DFT results

At the DFT-HSE06 level, Pt substituting for Fe (site 4 of 4) in Fe7Co5Ni2 (P4/mmm) (14.3% Pt) shows a density of states within about 0.4 eV of the Fermi energy of 0.220 states/eV per atom, a spin polarization ratio near the Fermi energy of 1.42 %, a total magnetic moment per cell of 30.71 Bohr magnetons and a largest atomic spin magnetic moment of 3.407 Bohr magnetons.
At the TM level, the point defect v_Al (q = 0) (9-fold site) in Al16Rh7Ti6 (Fm-3m) (29 atoms/cell) shows a density of states within about 0.4 eV of the Fermi energy of 0.663 states/eV per atom.
At the DFT-PBEsol level, NiVBaP2 (100) (I-4m2) (3.9 Å thick film) shows an avg. NN distance r_NN of 2.389 Å, a film thickness (nucleus to nucleus) of 4.476 Å and a minimum interatomic distance of 2.176 Å.
At the DFT-HSE06 level, Li2CsSb (100) (Pmmn) (14.3 Å thick film) shows a surface formation energy of 0.44 J/m².
According to MACE-MPA-0 (machine-learned potential), L12 Mn3Sb (Pm-3m) has a volume of 14.1 Å^3/atom.
According to DFT-HSE06, Ti2NSb (10-10) (P63/mmc) (13.9 Å thick film) (remark: doubtful: it includes the strain energy of another functional's geometry) has a surface formation energy of 2.06 J/m².
According to r²SCAN+rVV10, a neutral Pd-on-Fe antisite in TiFePd4 (Cmmm) (36-atom cell, from the pure elements) (remark: doubtful: it includes the strain energy of another functional's geometry) has an E_form of -0.61 eV.
At the DFT-r2SCAN level, the point defect Al_Mn in AlB2-type manganese diboride (1/8 substitution) (remark: not the ground state; doubtful) shows a relative change in volume per atom of 1.499 %.
At the DFT (LDA) level, TaCrC2 (110) (P4/mmm) (10.8 Å thick film) (remark: doubtful: it includes the strain energy of another functional's geometry) shows a surface formation energy of 1.67 J/m².
At the DFT-PBEsol level, the point defect Cu_Mn in Ni3Pd3FeMn (P4mm) (1/4 substitution) shows a substitution energy of 0.43 eV.
According to DFT-r2SCAN, HfFeP (Pnma) has a cell length a of 6.217 Å, a b of 3.715 Å, a lattice constant c of 6.969 Å, a D_calc of 10.95 g/cc, an avg. NN distance r_NN of 2.394 Å and a minimum interatomic distance of 2.268 Å. When it is measured, a = 6.247, b = 3.718, c = 7.137 Å (on the paper's own axes).
At the MACE-MPA-0 (machine-learned potential) level, GeCr2VSe6 (R3) shows a polycrystalline shear modulus in the Voigt-Reuss-Hill approximation of 26.87 GPa, an aggregate Young's modulus Y (VRH) of 69.59 GPa, an elastic tensor component C11 of 95.71 GPa, an elastic tensor component C12 of 39.54 GPa, an elastic tensor component C13 of 41.24 GPa and an elastic tensor component C33 of 76.11 GPa.
At the r²SCAN+SOC level, SnGa2Au2 (0001) (P63/mmc) (19.1 Å thick film) (remark: doubtful) shows a density of states within about 0.2 eV of the Fermi energy of 0.329 states/eV per atom.
At the PET-OMat-S (machine-learned potential) level, BaAs2P (001) (C2/m) (13.5 Å thick film) shows a surface formation energy of 0.56 J/m².
At the DFT-HSE06 level, VCs2F4 (001) (I4/mmm) (21.9 Å thick film) (remark: not the ground state) shows a largest atomic spin magnetic moment of 2.441 Bohr magnetons.
According to DFT-HSE06, Ir5WV4 (110) (P4/mmm) (3.9 Å thick film) has a theoretical band gap of 0.00 eV.
According to DFT-HSE06, half-Heusler BiNiSc (110) (8.7 Å thick film) has an EA of 3.40 eV.
According to DFT-PBEsol, RhRuSrSi2 (100) (I-4m2) (8.3 Å thick film) has a work function of 4.01 eV.
At the DFT-HSE06 level, the point defect Sn_Bi in orthorhombic bismuth chromite (1/8 substitution) (remark: not the ground state) shows a theoretical maximum bandgap in the neighbourhood of the Fermi energy of 1.111 eV, a theoretical gap between the highest occupied and lowest unoccupied levels of 1.111 eV, a total magnetic moment per cell of 23 Bohr magnetons and a largest atomic spin magnetic moment of 2.597 Bohr magnetons. Measurements on undoped BiCrO3 (C2/c) find a band gap of 2.7 eV (approximate value).
According to HSEsol, ordered Ge0.6Si0.4 (I41/amd) has a theoretical maximum bandgap in the neighbourhood of the Fermi energy of 0.873 eV and a theoretical gap between the highest occupied and lowest unoccupied levels of 0.873 eV. Measurements on Ge0.6Si0.4 (alloy, amorphous) find an optical gap of 1.41 eV (film, hydrogenated alloy).
At the TM level, Pd7MgSb2As2 (C2/m) shows a density of states within about 0.4 eV of the Fermi energy of 0.449 states/eV per atom.
At the r²SCAN+D3(BJ) level, silicon monoselenide (Cmc21) shows a hole eff. mass (directional harmonic avg.) of 1.025 m₀.
According to LDA (VWN), rocksalt uranium nitride has a density of states within about 0.4 eV of the Fermi energy of 1.957 states/eV per atom, a spin polarization ratio near the Fermi energy of 39.57 % and a largest atomic spin magnetic moment of 0.850 Bohr magnetons. When it is measured, the ordered moment is 0.75 μB (for U).
At the PET-OMat-S (machine-learned potential) level, Zr3ScY2N6 (010) (C2/m) (14.7 Å thick film) shows a surface formation energy of 1.98 J/m².
According to HSEsol+SOC, YLaPS (11-20) (R3m) (8.1 Å thick film) has a density of states within about 0.2 eV of the Fermi energy of 0.383 states/eV per atom.
According to DFT-r2SCAN, ZnRh5Fe4 (110) (P4/mmm) (8.4 Å thick film) has a work function of 4.78 eV.
At the r²SCAN+D3(BJ) level, the point defect As_Se (site 4 of 6) in TiHf3S2Se6 (P3m1) (1/18 substitution) shows a substitution energy of 2.28 eV.
According to DFT-HSE06, the point defect Br_O in rhombohedral lanthanum aluminate (1/24 substitution) has a theoretical maximum bandgap in the neighbourhood of the Fermi energy of 3.867 eV and a theoretical gap between the highest occupied and lowest unoccupied levels of 0.000 eV. Measurements on undoped LaAlO3 (perovskite, R-3c) find a band gap of 5.6 eV.
According to DFT-r2SCAN, Zn2CdS3 (Cmc21) has a formation enthalpy of -0.92 eV per atom.
At the DFT-r2SCAN level, the point defect v_O (q = 0) (5-fold site) in ScSr2SbO6 (C2/m) (30 atoms/cell) shows a maximum host-atom displacement of 0.244 Å.
According to r²SCAN+rVV10, the point defect Cu_S (q = 0) in Cu3CsS2 (P-3m1) (36 atoms/cell) has a theoretical gap between the highest occupied and lowest unoccupied levels of 0.585 eV.
According to DFT-HSE06, Cu4RuY5 (P4/mmm) (remark: doubtful: it includes the strain energy of another functional's geometry) has a formation enthalpy of -0.31 eV per atom.